First-principles data

Within GFN1-xTB (tight binding), fluorite-type cobalt disilicide (+3% biaxial strain parallel to (110)) is found to have a volume of 14.0 Å³ per atom. In the lab, unstrained CoSi2 (Fm-3m) shows a volume of 12.87 Å³/atom (diffraction).
Al4ZnRu3 (space group Pmmm, No. 47) was studied in r2SCAN, where its ρ equals 7.349 g/cm³, its avg. NN distance rNN equals 2.529 Å, its lattice parameter a equals 3.076 Å, its lattice constant b equals 4.164 Å, its c lattice constant equals 8.408 Å and its mean distance d_avg of the 14 nearest atoms from the Zn site equals 2.774 Å.
Within SG4, 9R-zinc(II) sulfide is found to have a volume of 19.2 Å³ per atom. Experiment gives ZnS (4-layer polytype, P63mc) a volume of 19.81 Å³/atom (diffraction).
antimony(III) sulfide (Sb2S3) (space group Pmn21, No. 31) was studied in PET-MAD-S 1.6+D3(BJ) (machine-learned potential), where its min. optical phonon freq. at Γ (imag. as negative) equals 32.80 cm⁻¹.
Within MACE-MPA-0 (machine-learned potential), Cs2CuAuBr6 (space group I4/mmm) is found to have a formation energy of -1.08 eV/atom.
HfMg5 (space group Cmmm) was studied in HSE06, where its volume equals 22.1 Å³ per atom.
Cd3HgTe4 (space group R3m) was studied in PBEsol, where its volume equals 34.2 Å³ per atom.
Rh5Mg (space group R32, No. 155) (+2.4% biaxial strain parallel to (0001)) was studied in vdW-DF-cx, where its volume equals 14.3 Å³ per atom.